| Crystal | Space group | System | Theory | Remark | Result | measured |
|---|---|---|---|---|---|---|
| potassium chloride(001) | - | 12.5 Å thick film | PBEsol | - | specific surface energy 0.13 J m⁻² | surface energy = 0.11 J/m² (single crystal, (001) face, 298 K, in air, cleavage) |
| B20 manganese monosilicide(001) | - | 8.9 Å thick film | r²SCAN | doubtful: it includes the strain energy of another functional's geometry | specific surface energy 1.83 J m⁻² | - |
| TiMoC | No. 156 | neutral Moᵢ, 27 atoms per supercell | PBE | - | largest atomic shift in the host crystal 0.305 Å | - |
| HfSnSi2O8 | I-4m2 | - | MACE-MPA-0+D3(BJ) (machine-learned potential) | - | mean atomic volume 10.8 Å3/atom | - |
| WMoS₂Se₂ | No. 8 | 2D form, 2-layer | LDA | - | electron affinity 4.30 eV | - |
| ZrTa₄C₅ | No. 12 | neutral v_Ta (site 1 of 2), 30 atoms per supercell | r²SCAN | - | average outward displacement of the defect's nearest neighbors 0.087 Å; largest atomic shift in the host crystal 0.140 Å | - |
| In2PAs | P-4m2 | neutral As vacancy, 32-atom cell | r2SCANh | - | total spin moment per cell 1 μ_B; highest spin moment of any atom 0.052 μ_B | - |
| c-boron nitride | - | - | GFN1-xTB (tight binding) | - | mean atomic volume 5.9 Å3/atom | volume = 5.91 Å³/atom (diffraction) |
| molybdenum trisulfide | No. 74 | - | PBEsol | - | lattice parameter a 6.775 Å; length of lattice vector b 8.038 Å; unit-cell edge length c 5.456 Å | - |
| gamma''-Ni₃Nb(100) | No. 139 | 5.5 Å thick film | PBE | - | work function φ 4.45 eV | - |
| CuGaSSe | Cc | (010) surface, 3.8 Å film | PBEsol | - | average nearest-neighbor distance ⟨d_NN⟩ 2.241 Å; z_max − z_min of the slab's atomic positions 2.535 Å; minimum interatomic distance 2.190 Å | - |
| VSnS₄ | No. 10 | 2D form, 1L | PBE+D3(BJ) | - | N(E) within ~0.2 eV of E_F 0.455 states/eV per atom; spin polarization near E_F 73.62 %; highest spin moment of any atom 0.838 μ_B | - |
| TaW | No. 65 | - | LDA | - | N(E) within ~0.2 eV of E_F 0.739 states/eV per atom; average Fermi velocity 6.415 10⁵ m/s | - |
| Nb₂MoCN₂(11-20) | No. 187 | 4.4 Å thick film | r²SCAN | - | N(E) within ~0.2 eV of E_F 0.709 states/eV per atom | - |
| W₂MoSi₆ | No. 12 | Al_Si (next to 3 Mo, 5 Si and 2 W), 1/18 substitution | PBE | - | lattice parameter a 8.546 Å; length of lattice vector b 3.224 Å; unit-cell edge length c 9.679 Å; average nearest-neighbor distance at the 10-coordinate dopant site 2.652 Å; volumetric strain based on volume per atom 0.561 % | - |
| Hf3Zr4N7 | P-1 | O substituting for N (next to 6 Zr), 1 in 14 | r²SCAN | - | lattice parameter a 3.215 Å; length of lattice vector b 7.210 Å; unit-cell edge length c 7.928 Å; average nearest-neighbor distance at the 6-coordinate dopant site 2.349 Å; volumetric strain based on volume per atom 0.034 % | - |
| HfSiO4 | Pmn21 | neutral O interstitial, 48-atom cell | HSE06@PBE | - | computed maximum bandgap in the neighbourhood of the Fermi energy 4.815 eV; computed energy gap between occupied and unoccupied states 4.815 eV | undoped HfSiO4 (amorphous): band gap = 6.0 eV |
| FeCo2NiB2 | Fmm2 | - | BLYP | doubtful: it includes the strain energy of another functional's geometry | formation energy from the elements -0.10 eV per atom | - |
| Na₂Li₂Ta₃NbO₁₂ | No. 146 | - | MACE-MPA-0 (machine-learned potential) | - | mean atomic volume 11.8 Å3/atom | - |
| NaO₃Br(001) | No. 198 | 13.3 Å thick film | LDA | - | electron affinity 2.65 eV | - |
| FePdSn₄ | No. 97 | - | SevenNet-0 (machine-learned potential) | - | bulk modulus 70 GPa | - |
| CdHfAs₂O₈(100) | No. 119 | 6.9 Å thick film | PBEsol | - | VBM depth below vacuum 7.61 eV | - |
| Sn4SeS3 | Pm-3m | - | PBE | - | mean atomic volume 25.5 Å3/atom | - |
| Ga₂AlN₂As | No. 156 | - | PBEsol | - | N(E) within ~0.4 eV of E_F 0.175 states/eV per atom | - |
| alpha-silver gallium oxide(11-20) | - | 7.5 Å thick film | LDA | - | VBM depth below vacuum 5.63 eV | - |
| VNbO₄(100) | No. 113 | 4.7 Å thick film | PBE | - | net spin moment 0.33 Bohr magnetons per atom | - |
| R8 Ge | R-3 | Mn substituting for Ge (site 1 of 2), under +2.4% of biaxial strain in the (0001) plane, 2.5% Mn | PBE | - | lattice parameter a 10.26 Å; unit-cell edge length c 5.817 Å; average nearest-neighbor distance at the 4-coordinate dopant site 2.566 Å; volumetric strain based on volume per atom -1.182 % | - |
| beta-germanium nitride(0001) | No. 176 | 7.8 Å thick film | revTPSS | - | electron affinity 5.23 eV | - |
| hafnium oxide | - | film, in (100) orientation,, about 9 Å thick, with tin in place of the outermost hafnium | HSE06@PBE | - | VBM depth below vacuum 6.74 eV | - |
| CuZnSe₂(11-20) | No. 160 | 7.8 Å thick film | r²SCAN | doubtful: it includes the strain energy of another functional's geometry | specific surface energy 0.47 J m⁻² | - |
| zirconia(100) | No. 137 | 9.0 Å thick film | r2SCAN+rVV10 | - | electron affinity 1.91 eV | ZrO2 (phase not stated): electron affinity = 2.5 eV |
| Ga₂SeS | No. 8 | - | PBE+D3(BJ) | - | average electron effective mass 0.16 m_e | - |